According to EAM (force field), CoPdPt2Ni4 [Pmmm] has a bulk modulus of 201 GPa. At the SevenNet-l3i5+D3(BJ) (machine-learned potential) level, Zn2PCl [P3m1] ((0001)-plane biaxial strain: +2%) shows an energy relative to the unstrained cell of 6.186 meV/atom and a mean in-plane stress, positive in tension of 2.104 GPa. At the PET-OMAD-S+D3(BJ) (machine-learned potential) level, Pb2ScNbO6 [Amm2] shows a volume of 13.3 Å³/atom. According to MACE-MPA-0 (machine-learned potential), Ti4IrAg3 [P4/mmm] has a lowest optical phonon at the zone centre (negative if imaginary) of -69.92 cm⁻¹. According to DFT (PBE), ZrTi5N6 [C2/m] (+0.5% uniaxial strain along [100]) has a volume of 10.1 Å³/atom. According to DFT (PBEsol), La2Sn2O7 [Fd-3m] (-1.5% biaxial strain in the (001) plane) has a hole mass (harmonic mean over directions) of 1.019 m_e, an energy relative to the unstrained cell of 5.919 meV/atom and a mean in-plane stress, positive in tension of -4.375 GPa. According to MACE-MPA-0 (machine-learned potential), FeCoNi [Imm2] (+1% uniaxial strain along [100]) has an energy relative to the unstrained cell of 0.612 meV/atom and a uniaxial stress, positive in tension of 1.705 GPa. At the SCAN level, MnFeNi6 [P4/mmm] shows a net magnetic moment of 1.38 μB/atom. At the DFT (PBEsol) level, ordered Sc0.6Al0.4N [C2/m] ((100)-plane biaxial strain: -3%) shows a longest distance from Al to its first shell of neighbours of 2.148 Å and a strain normal to the (100) plane of 1.673 %. According to DFT (PBEsol), orthorhombic PbF2 has a lattice constant a of 6.398 Å, a lattice constant b of 3.861 Å, a lattice constant c of 7.651 Å, a density of 8.617 g/cm³, a mean distance to the nearest neighbour of 2.438 Å and a shortest distance from Pb to another atom of 2.429 Å. As measured, it has a = 6.44, b = 3.899, c = 7.651 Å (diffraction, on the paper's own axes) and a density of 8240 kg/m³ (orthorhombic, 298 K). According to vdW-DF-cx, Ag2Cd [I4/mmm] has a volume of 17.9 Å³/atom. At the DFT (LDA) level, a freestanding sheet of WReS2Se2 shows a theoretical band gap of 0.00 eV. At the DFT (PBE) level, a freestanding sheet of HfNbSe2Te2 (remark: doubtful) shows a work function of 4.84 eV. At the CHGNet 0.3.0 (machine-learned potential) level, BaMnSb2 [I4/mmm] (+1.2% biaxial strain in the (100) plane) shows a volume of 30.9 Å³/atom. Measurements on unstrained BaMnSb2 (I4/mmm) find a volume of 31.22 Å³/atom (diffraction). According to DFT (r2SCAN), Pt3ZnO6 [Cmmm] (uniaxial ε_[100] = +1.5%, ε_⊥ = 0) has a mean electron effective mass of 0.63 m_e. According to DFT (PBEsol), anatase-type SnO2 (9 GPa) has a density of 6.385 g/cm³. When SnO2 (tetragonal, P42/mnm) at ambient pressure is measured, the density is 7 g/cm³. At the DFT (PBE) level, Ni3TeO6-type ScMn2SbO6 (remark: not the ground state) shows a density of 5.197 g/cm³, a mean distance to the nearest neighbour of 2.042 Å, a lattice constant a of 5.386 Å, a lattice constant c of 14.21 Å and a mean distance from the Sc site to its 6 nearest neighbours of 2.139 Å. In experiments on it, a = 5.342, c = 14.06 Å (powder, 300 K, combined neutron and X-ray Rietveld refinement). At the DFT (PBEsol) level, ordered Ge0.4Si0.6 [C2/m] ((001)-plane biaxial strain: -1.2%) shows a volume of 20.8 Å³/atom. At the TPSS level, BaPbSn2O6 [P4/mmm] (15 GPa) shows a theoretical band gap of 2.48 eV. At the rev-vdW-DF2 level, PbSnCSe [P3m1] shows a formation energy of 0.53 eV/atom. At the DFT (PBEsol) level, cubic RbCdF3 (lattice fixed to that of KCdF3) shows a lowest optical phonon at the zone centre (negative if imaginary) of 59.71 cm⁻¹. At the PET-OMAD-S (machine-learned potential) level, CdSnPbBr6 [P312] (8 GPa) shows a volume of 27.2 Å³/atom. According to DFT (r2SCAN), 2H-GeC has a formation energy of 0.32 eV/atom. At the DFT (PBEsol) level, Ti2IrNiSi2 [Pmn21] ((100) biaxial strain, ε_∥ = +3%, ε_⊥ = 0) shows a density of states within about 0.4 eV of the Fermi level of 0.682 states/eV per atom, an energy relative to the unstrained cell of 32.41 meV/atom and a mean in-plane stress, positive in tension of 12.11 GPa. At the rev-vdW-DF2 level, Zn3GeO4 [R3m] ((0001)-plane biaxial strain: -1%) shows an energy relative to the unstrained cell of 1.749 meV/atom and a mean in-plane stress, positive in tension of -2.086 GPa. At the DFT (PBEsol) level, B2 CsAu (1 GPa) shows a mean electron effective mass of 0.20 m_e. According to PBE+U, Na2ZnCrF7 [Imma] has a lattice constant a of 7.323 Å, a lattice constant b of 10.52 Å and a lattice constant c of 7.591 Å. According to DFT (PBEsol), ordered Zr0.5Ti0.5O2 [Cmmm] ((001)-plane biaxial strain: +0.5%) has a volume of 11.6 Å³/atom. According to DFT (PBEsol), ZnSnO3 [R3c] has a formation energy of -1.46 eV/atom. According to DFT (LDA), PbBrI [P3m1] ((0001)-plane biaxial strain: +1.6%) (remark: without LO-TO splitting) has a highest zone-center phonon frequency of 117 cm-1. According to vdW-DF-C09, WAs2 [I4/mmm] has a theoretical band gap of 0.00 eV. According to DFT (PBEsol), VNbMo2 [P2/m] (lattice fixed to that of TaNbMo2) has a density of states within about 0.2 eV of the Fermi level of 0.819 states/eV per atom and a mean Fermi velocity of 4.778 10⁵ m/s.